orthorhombic Cs2Pt4CdZn (Pmma, no. 51) by PBE -> volume 30 Å³ per atom
rhombohedral MgPd2Tl2Pb (R3m, no. 160) by r2SCAN -> volume 23 Å³ per atom
trigonal ZrPd2P2 (P-3m1, no. 164) by r2SCAN -> volume 17 Å³ per atom
tetragonal Ni2TlP2 (I4/mmm, no. 139) by r2SCAN -> volume 18 Å³ per atom
orthorhombic Al2TeSe2 (Imm2, no. 44) by HSE06+D3 -> volume 26 Å³ per atom
tetragonal SrNiN (P42/mmc, no. 131) by r2SCAN -> volume 17 Å³ per atom
orthorhombic Ra2ScGaO5 (Cmcm, no. 63) by r2SCAN -> volume 16 Å³ per atom
hexagonal TiTa2B6 (P6/mmm, no. 191) by r2SCAN -> volume 9 Å³ per atom
rhombohedral Pa2O5 (R-3m, no. 166) by PBE -> volume 14 Å³ per atom
tetragonal Nd3Lu4Mg13 (P4mm, no. 99) by r2SCAN -> volume 26 Å³ per atom
rock salt RbI (Fm-3m, no. 225) by r2SCAN+rVV10 -> volume 49 Å³ per atom [expt.: volume 49.21 Å³/atom (diffraction)]
BaPoO3 (R-3) by r2SCAN -> volume 20 Å³ per atom
eitelite Na2Mg(CO3)2 by HSE06+D3 -> volume 10 Å³ per atom [expt.: volume 10.54 Å³/atom (diffraction)]
cubic MgIrGa3 (Pm-3m, no. 221) by r2SCAN -> volume 16 Å³ per atom
O3-NaScO2 by r2SCAN -> volume 12 Å³ per atom [expt.: volume 11.77 Å³/atom (diffraction)]
hexagonal LiAlO2 (P63mc, no. 186) by r2SCAN -> volume 8 Å³ per atom [expt.: LiAlO2 (P41212): volume 10.52 Å³/atom (diffraction)]
rhombohedral Ba3La4O9 (R-3m, no. 166) by r2SCAN -> volume 18 Å³ per atom
chalcostibite-type CuSbSe2 by r2SCAN+rVV10 -> volume 24 Å³ per atom
tetragonal LiPbOBr (P4/nmm, no. 129) by HSE06+D3 -> volume 21 Å³ per atom
rhombohedral KIF6 (R-3, no. 148) by vdW-DF-cx -> volume 17 Å³ per atom
monoclinic Ba2Ca(O2)3 (P21/c, no. 14) by r2SCAN+rVV10 -> volume 15 Å³ per atom
tetragonal AcIr4B4 (I4/m, no. 87) by r2SCAN -> volume 14 Å³ per atom
cubic Ba2BiInO6 (Fm-3m, no. 225) by r2SCAN -> volume 15 Å³ per atom
monoclinic RhGeAs (P21/c, no. 14) by r2SCAN -> volume 17 Å³ per atom
hexagonal K3YSi2O7 (P63/mmc, no. 194) by r2SCAN -> volume 16 Å³ per atom
tetragonal La3Co4Ge2Si2 (I4/mmm, no. 139) by r2SCAN -> volume 19 Å³ per atom
trigonal CeZrRe3Ru (P-3m1, no. 164) by PBE -> volume 18 Å³ per atom
rhombohedral KErS2 (R-3m, no. 166) by r2SCAN -> volume 25 Å³ per atom [expt.: volume 25.17 Å³/atom (296 K, diffraction)]
hexagonal Mg3HfB4 (P-6m2, no. 187) by PBEsol -> volume 13 Å³ per atom
CdZnSiO4 (I212121) by PBEsol -> volume 12 Å³ per atom
CuReO4 (Cmcm) by r2SCAN+rVV10 -> volume 13 Å³ per atom
trigonal LiCuSnF6 (P312, no. 149) by r2SCAN -> volume 12 Å³ per atom